DFT-r2SCAN run on Au2PdTi in Pmmn, orthorhombic finished: heat of formation = -0.5 eV atom⁻¹
DFT-r2SCAN run on MoZr4C5 in R-3m, rhombohedral finished: net magnetic moment μ = 0.0 μB per atom
DFT-r2SCAN run on YNi5 in P6/mmm, (30-31) surface finished: vacuum work function = 4.0 eV
DFT-r2SCAN run on KAs4O6N3 in P6/mmm, hexagonal finished: bulk modulus B = 40 GPa
DFT-r2SCAN run on diboron trioxide-I finished: r2SCAN-calculated ε_inf = 2.69
r²SCAN+rVV10 run on KCu2NbS4 in Ama2 finished: heat of formation = -1.0 eV atom⁻¹
r²SCAN+rVV10 run on RbTl2GeS3 in C2/m finished: crystallographic density D_x = 5.48 g/cm^3, decomposition energy ΔE_d (compound minus competing phases) = 16 meV/atom, cohesive energy = 3.40 eV atom⁻¹
r²SCAN+rVV10 run on NiNbAs2 in Pnma, orthorhombic finished: net magnetic moment μ = 0.0 μB per atom
DFT-HSE06 run on distrontium stannate (Sr2SnO4) in Cmce, orthorhombic finished: calculated electronic band gap = 4.6 eV; vs measured: optical gap = 4.6 eV (roughly, at an unstated temperature, by optical absorption)
r²SCAN+U run on Sr2CrSbO6 in C2/m finished: net magnetic moment μ = 0.0 μB per atom
AFQMC on cohesion (against r²SCAN+rVV10) run on anti-Ruddlesden–Popper Ca4As2O in I4/mmm finished: AFQMC correction to the cohesive energy = -0.38 eV atom⁻¹
RPBE against the same mixture relaxed again run on BiAg3Te3 in R-3, rhombohedral, compare: mixture finished: RPBE energy relative to the mixture of competing phases = 41 meV/atom
r²SCAN+rVV10 run on Ba3Te4O11 in P-1, triclinic finished: heat of formation = -2.0 eV atom⁻¹
DFT-r2SCAN run on W2VTi in Fm-3m, cubic, (110) surface plane finished: γ_surf = 2.7 J/m2
diffusion Monte Carlo on cohesion (with LDA's fixed nodes) run on MgK2F4 in I4/mmm, tetragonal finished: atomisation energy per atom calculated with diffusion QMC = 4.349 eV atom⁻¹
DFT-HSE06 run on VY3O6 in Cmc21, orthorhombic (remark: the magnetic order is undecided) finished: maximum local magnetic moment = 1.45 μ_B, J_s = 0.17 T, energy gain of the FM state over the most stable alternative spin configuration = 0.0 meV per magnetic atom